DFT results

With DFT-r2SCAN, we obtain for Au3NbSe2STe in Cm a formation energy from the elements of -0.38 eV atom⁻¹.

Calculations on LuAl2N3 in Imm2 with DFT (LDA) yield a formation energy from the elements of -1.62 eV atom⁻¹.

Calculations on orthorhombic HgTe2Zn in Pmc2_1, orthorhombic with SCAN (remark: doubtful: it includes the strain energy of another functional's geometry) yield a formation energy from the elements of -0.32 eV atom⁻¹.

Calculations on tetragonal Mn2Sn2Sr in I4/mmm, tetragonal with SCAN+rVV10 yield a formation energy from the elements of -0.43 eV atom⁻¹.

Calculations on tetragonal CdCu2S4Si in I-42m, tetragonal with DFT-r2SCAN yield a formation energy from the elements of -0.66 eV atom⁻¹.

Calculations on CsCl-type RuSi with RPA@r²SCAN yield a formation energy from the elements of -0.58 eV atom⁻¹. When RuSi (phase not stated) is measured, the formation enthalpy is -84.5 kJ/mol, or -0.438 eV/atom (298 K).

Calculations on tetragonal Hg4Se5Zn in I-4, tetragonal with DFT-HSE06 yield a formation energy from the elements of -0.42 eV atom⁻¹.

Calculations on monoclinic As3PTe6 in Cm, monoclinic with r²SCAN+D3(BJ) yield a formation energy from the elements of 0.04 eV atom⁻¹.

With MACE-MPA-0 (machine-learned potential), we obtain for rhombohedral CdMgTe7Zn5 in R3m, rhombohedral a formation energy from the elements of -0.54 eV atom⁻¹.

Calculations on MnP-type GePt with AM05 (remark: doubtful: it includes the strain energy of another functional's geometry) yield a formation energy from the elements of -0.51 eV atom⁻¹. Experimentally, it has a formation enthalpy of -91 kJ/mol (by direct synthesis calorimetry).

Calculations on HfRuI6 in P-31m with rVV10 yield a formation energy from the elements of -0.94 eV atom⁻¹.

Calculations on triclinic Al3In9Ru4 in P1, triclinic with PET-OMAD-S (machine-learned potential) yield a formation energy from the elements of -0.20 eV atom⁻¹.

With DFT-PBEsol, we obtain for PbZnS2 in R-3m a formation energy from the elements of -0.51 eV atom⁻¹.

With PET-OMAD-S (machine-learned potential), we obtain for rhombohedral CsNaS in R-3m, rhombohedral a formation energy from the elements of -1.01 eV atom⁻¹.

Calculations on Zn3SSeTe in Imm2 with PET-OMat-S (machine-learned potential) yield a formation energy from the elements of -0.63 eV atom⁻¹.

Calculations on rhombohedral BaGa2H6 in R3m, rhombohedral with rVV10 yield a formation energy from the elements of -0.10 eV atom⁻¹.

With PET-OMat-S (machine-learned potential), we obtain for monoclinic Ag2HfIn in P2/m, monoclinic a formation energy from the elements of -0.01 eV atom⁻¹.

With DFT-PBEsol, we obtain for trigonal Ag2CuPt3 in P-3m1, trigonal a formation energy from the elements of -0.08 eV atom⁻¹.

Calculations on tetragonal CrMoRuZr in P4mm, tetragonal with DFT-r2SCAN yield a formation energy from the elements of -0.02 eV atom⁻¹.

Calculations on hexagonal AlBaCu2 in P6_3/mmc, hexagonal with DFT-r2SCAN yield a formation energy from the elements of -0.23 eV atom⁻¹.

With DFT-HSE06, we obtain for ScIn4N5 in I-4m2 a formation energy from the elements of -0.28 eV atom⁻¹.

Calculations on cubic Ir2Li in Fd-3m, cubic with DFT-PBEsol yield a formation energy from the elements of 0.22 eV atom⁻¹.

With SOGGA, we obtain for cubic AgCaLaMg in F-43m, cubic a formation energy from the elements of -0.12 eV atom⁻¹.

Calculations on orthorhombic GeTi5 in Cmmm, orthorhombic with r²SCAN+SOC yield a formation energy from the elements of -0.28 eV atom⁻¹.

Calculations on hexagonal HfInPd in P6_3/mmc, hexagonal with MACE-MPA-0 (machine-learned potential) yield a formation energy from the elements of -0.50 eV atom⁻¹.

Calculations on tetragonal CuPd2Sc in P4/mmm, tetragonal with BEEF-vdW yield a formation energy from the elements of -0.68 eV atom⁻¹.

Calculations on monoclinic Ba6SSe4Te in C2/m, monoclinic with SCAN (remark: doubtful: it includes the strain energy of another functional's geometry) yield a formation energy from the elements of -2.30 eV atom⁻¹.

With DFT-PBEsol, we obtain for orthorhombic AgBaS2SeY in Cmcm, orthorhombic a formation energy from the elements of -1.65 eV atom⁻¹.

Calculations on tetragonal Mg3Te5Zn2 in I-4m2, tetragonal with DFT-r2SCAN yield a formation energy from the elements of -0.84 eV atom⁻¹.

With MACE-MPA-0 (machine-learned potential), we obtain for Hf4PdAg in Cmmm a formation energy from the elements of -0.31 eV atom⁻¹.

Calculations on tetragonal BaCaZn in I4mm, tetragonal with PBEsol+SOC (remark: doubtful: it includes the strain energy of another functional's geometry) yield a formation energy from the elements of -0.11 eV atom⁻¹.

Calculations on SrLaPd2P2 in P-3m1 with DFT-HSE06 yield a formation energy from the elements of -1.35 eV atom⁻¹.